1. Sc2B3N5 (Imm2): MACE-MPA-0 (machine-learned potential) volume per atom 8.3 Å³/atom
2. Ba2SrV2O8 (R-3m, rhombohedral): revPBE0 volume per atom 15.8 Å³/atom
3. Hg5Se4Te (R3m, rhombohedral), uniaxially strained by +2.4% along [0001]: SevenNet-0 (machine-learned potential) volume per atom 32.2 Å³/atom
4. MgLaPdSi2 (F222, orthorhombic): PET-OMAD-S (machine-learned potential) volume per atom 18.8 Å³/atom
5. Zr3C2 (P-3m1): PET-MAD-S 1.6 (machine-learned potential) volume per atom 16.0 Å³/atom
6. NiAu2Cu (Pmmm, orthorhombic): vdW-DF2 volume per atom 16.4 Å³/atom
7. CdHg3ZnTe5 (R3m): PBE0 volume per atom 33.9 Å³/atom
8. Cu2CdSiSSe3 (Cm, monoclinic): DFT-PBEsol volume per atom 21.0 Å³/atom
9. YAgOTe (R-3m): MACE-MPA-0 (machine-learned potential) volume per atom 21.3 Å³/atom
10. Pt6AuMn (Fm-3m, cubic): HISS (remark: not the ground state; doubtful) volume per atom 15.4 Å³/atom
11. chalcopyrite CdSnSb2, -2.4% (100) biaxial strain: PET-MAD-S 1.6+D3(BJ) (machine-learned potential) volume per atom 33.5 Å³/atom
12. PtB (Cmcm, orthorhombic): DFT-r2SCAN volume per atom 10.8 Å³/atom; vs experiment: PtB (P63/mmc): volume = 9.91 Å³/atom (diffraction)